Calculated properties

According to HSE12s, a (100)-oriented surface of TiSiC2 (space group P-4m2) (11.1-Å-thick slab) has an ionization energy of 4.8 eV.

According to GGA-PBEsol, a neutral Zn vacancy in BaNi3Zn2 (space group P6/mmm) (36-site supercell, all Δμ = 0 relative to the elemental phases) has a defect formation enthalpy ΔHf of 1.6 eV.

According to r²SCAN, an Al-for-Mn substitution in AlB2-type MnB2 (space group P6/mmm) (1 out of 8) (remark: not the ground state; doubtful) has a total spin moment per cell of 20.61 μ_B.

According to GGA-PBEsol, Rb4KH5 (space group R-3m) has a lowest ω_opt(Γ) (< 0 if imaginary) of 33.88 cm^-1.

According to HISS, La6SnP2Se3 (space group P-1) has a D(E) averaged from about 0.4 eV below to about 0.4 eV above EF of 0.283 states/eV per atom.

In the lab, undoped SrGeO3 (cubic perovskite, Pm-3m) shows a band gap of 2.8 eV. At the HSE06 level, a Zr-for-Sr substitution in cubic SrGeO3 (1 out of 8) shows a calculated widest gap in the density of states around EF of 2.094 eV and a calculated gap between the highest occupied and lowest unoccupied levels of 0.000 eV.

At the GGA-PBEsol level, a (001)-oriented surface of TaVSi (space group Pnma) (7.8-Å-thick slab) shows a surface formation energy of 3.1 J/m².

When Sr3SnO (Pm-3m) is measured, a = 5.12 Å (perovskite type, X-ray diffraction) and the density is 4.78 g/cm³ (perovskite type). At the r²SCAN level, antiperovskite Sr3SnO (space group Pm-3m) shows a unit cell dimension a of 5.152 angstrom, a mass density of 4.827 g/cm³, a mean nearest-neighbour (NN) spacing of 2.789 angstrom and a mean bond length at the Sr site for 2-fold coordination of 2.576 angstrom.